Experimentally, unstrained InN (P63mc) has a volume of 15.39 Å³/atom (diffraction).
Task: estimate the PBEsol result for cubic indium nitride (-1% strain applied along the [110] axis).
Answer: V/N 15.4 A^3/atom

Task: estimate the r2SCAN result for orthorhombic Li2AgAuZrS4 (I222).
Answer: V/N 22.1 A^3/atom

Task: estimate the optB88-vdW result for orthorhombic HfTaB2 (Amm2).
Answer: V/N 12.1 A^3/atom

Task: estimate the optPBE-vdW result for cubic MgHfCuZn (F-43m).
Answer: V/N 16.8 A^3/atom